First-principles data

When NbS2 in #166 is calculated with r²SCAN+rVV10, the density of states at the Fermi level is 0.62 per eV per atom.

We ran r2SCAN on MgAu2Ge in P21/m and found that its CIELAB lightness is 86, its a* value is -1, its color parameter b* is -2 and its chroma C* is 2.

We ran r²SCAN+rVV10 on ISbSe in #62 and found that its effective electron mass in the b direction is 0.20 m0, its me* along c is 0.33 m0 and its effective electron mass in the a direction is 1.0 m0.

We ran r2SCAN on Au4Ga3InSr2 in #115 and found that its bandwidth of hyperbolic dispersion is 0.00 eV and its average interband ε₂ between 800 and 2500 nm is 36.

When BrC2N2NiRb in #139 is calculated with r2SCAN, the cell volume per atom is 20.6 A^3/atom.

When GaRh2Y3 in #123 is calculated with r2SCAN, the 4d-projected local density of states at the Fermi level per eV per yttrium atom is 0.38, the 4d-projected local density of states at the Fermi level per eV per rhodium atom is 0.46, the 4s-projected local density of states at the Fermi level per eV per gallium atom is 0.038 and the 4p-projected local density of states at the Fermi level per eV per gallium atom is 0.34.

When Mg8AgAu2 in Immm is calculated with r2SCAN, the average Bader volume per Mg atom is 7.7 Å3, the average Bader volume per Ag atom is 51.0 Å3 and the average Bader volume per Au atom is 51.4 Å3.

When Sb3Se2Te2 in #12 is calculated with r²SCAN+rVV10, the 5s-projected local density of states at the Fermi level per eV per antimony atom is 0.020, the 5p-projected local density of states at the Fermi level per eV per antimony atom is 0.56, the 5s-projected local density of states at the Fermi level per eV per tellurium atom is 0.030, the 5p-projected local density of states at the Fermi level per eV per tellurium atom is 0.21 and the 4p-projected local density of states at the Fermi level per eV per selenium atom is 0.14.

We ran r2SCAN on N2SnSr2 in #64 and found that its 4d-projected local density of states at the Fermi level per eV per strontium atom is 0.019, its 5s-projected local density of states at the Fermi level per eV per tin atom is 0.019, its 5p-projected local density of states at the Fermi level per eV per tin atom is 0.058 and its 2p-projected local density of states at the Fermi level per eV per nitrogen atom is 0.057.

When B6Ta2Y in #191 is calculated with r2SCAN, the elastic modulus c11 is 568 GPa, the elastic modulus c12 is 80.6 GPa, the elastic modulus c13 is 161 GPa, the elastic modulus c33 is 406 GPa and the elastic modulus c44 is 230 GPa.

We ran r2SCAN on La3OS2 in #164 and found that its Drude plasma frequency is 4.14 eV, its square root of the mean-square Fermi velocity is 5.56 ×10⁵ m/s, its figure of merit ρ0λ is 17.2 ×10⁻¹⁶ Ω m², its smallest principal plasma frequency is 3.51 eV, its maximum plasma frequency is 5.18 eV and its resistivity–mean free path product along the best axis is 12.1 ×10⁻¹⁶ Ω m².

We ran r2SCAN on Gd5I3O10Te2 in #12 and found that its energy separation to the next valence band of the same spin is 0.22 eV.

We ran r²SCAN+rVV10 on beta-Sb2Te3 in C2/m and found that its bulk modulus B0 is 45 GPa. In experiments on Sb2Te3 (R-3m), the bulk modulus is 30.2 GPa (powder, high-pressure X-ray diffraction).

We ran r2SCAN on AuCu2 in #62 and found that its density of states at the Fermi level with spin-orbit coupling is 0.31 per eV per atom.

We ran r2SCAN on GeOPtSc4 in #63 and found that its optical absorption per unit volume of a small spherical particle in water between 400 and 700 nm is 16 μm²/μm³ and its optical absorption per unit volume of a small spherical particle in water between 700 and 1350 nm is 6.0 μm²/μm³.

When CaO7P2V in #2 is calculated with r²SCAN+U, the mean net atomic charge of Ca from Bader analysis is 1.68 e, the mean net atomic charge of V from Bader analysis is 1.59 e, the mean net atomic charge of P from Bader analysis is 3.88 e and the mean net atomic charge of O from Bader analysis is -1.58 e.

When F6GeMnNa2 in #146 is calculated with r²SCAN+U, the convex hull distance ΔE_hull is 143 meV atom⁻¹ and the ρ_calc is 3.51 g/cm3.

We ran r²SCAN+U on F24Fe3Pb8 in #2 and found that its F 2p orbital occupancy per atom is 5.6 and its occupied F 2p band center relative to the valence band maximum is -5.00 eV.

We ran r²SCAN+rVV10 on C20H20Cl14Hg3N4 in #2 and found that its E_form is -0.29 eV per atom.

We ran r2SCAN on GdO4V in #125 and found that its mean Gd spin moment together with the spin it induces in its surroundings is 7 Bohr magnetons.

We ran r2SCAN on LaMg2Au4Al in R-3m and found that its average Bader volume per La atom is 22.8 Å3, its average Bader volume per Mg atom is 6.2 Å3, its average Bader volume per Au atom is 29.6 Å3 and its average Bader volume per Al atom is 8.0 Å3.

We ran r2SCAN on La4ScMg3 in P4/mmm and found that its unscreened plasma energy of the conduction electrons is 2.73 eV, its minimum Drude plasma frequency over polarization directions is 1.83 eV, its lowest plasmon frequency is 10.51 eV, its plasmonic FOM (−Re ε/Im ε) at 633 nm is 0.29, its solar absorptance of an opaque sample is 39 % and its T_vis of a 10 nm film is 27 %.

We ran r2SCAN on Na2SO4 in Cmcm and found that its splitting of the top two valence bands is 0.20 eV.

When CsO2Sc in #122 is calculated with r²SCAN shifted to the HSE06 gap, the long-wavelength limit of the optical refractive index n∞ is 1.80, the high-frequency dielectric constant ε∞ is 3.23, the refractive index at a wavelength of 589 nm is 1.83, the optical anisotropy Δn in the long-wavelength limit is 0.021, the Δn at 589 nm is 0.022 and the Vd is 37.

We ran r2SCAN on Hf2AlSi in Amm2 and found that its 5d-projected local density of states at the Fermi level per eV per hafnium atom is 0.77, its 3p-projected local density of states at the Fermi level per eV per aluminum atom is 0.14 and its 3p-projected local density of states at the Fermi level per eV per silicon atom is 0.074.

We ran r2SCAN on Nb5Te4 in #87 and found that its elastic modulus c16 is 9.9 GPa.

When Ca3P6Th2Zr in #12 is calculated with r2SCAN, the electron effective mass is 0.27 m0.

When GaMg3Ni4 in #139 is calculated with r2SCAN, the magnetic polarization J is 0.13 T and the spin polarisation at the Fermi level is -15 %.

We ran r2SCAN on Al4Au3CuY2 in #115 and found that its bandwidth of hyperbolic dispersion is 0.00 eV and its average interband ε₂ between 800 and 2500 nm is 29.

When F6IrK in #148 is calculated with r2SCAN, the elastic modulus c11 is 37.4 GPa, the elastic modulus c12 is 15.5 GPa, the elastic modulus c13 is 8.9 GPa, the elastic modulus c33 is 39.5 GPa, the elastic modulus c44 is 7.2 GPa and the elastic modulus c14 is 0.4 GPa.

When the 193Ir Mössbauer spectrum of Ir12Si7Sr2 in #147 is calculated with r2SCAN, the ⟨δ⟩ relative to Ir metal is -0.40 mm/s.

We ran r²SCAN+rVV10 on C8H5NiS5 in #4 and found that its minimum carbon–hydrogen bond distance d_min is 1.08 Å, its shortest C–C bond length is 1.37 Å, its minimum carbon–sulfur bond distance d_min is 1.66 Å and its minimum nickel–carbon bond distance d_min is 2.06 Å.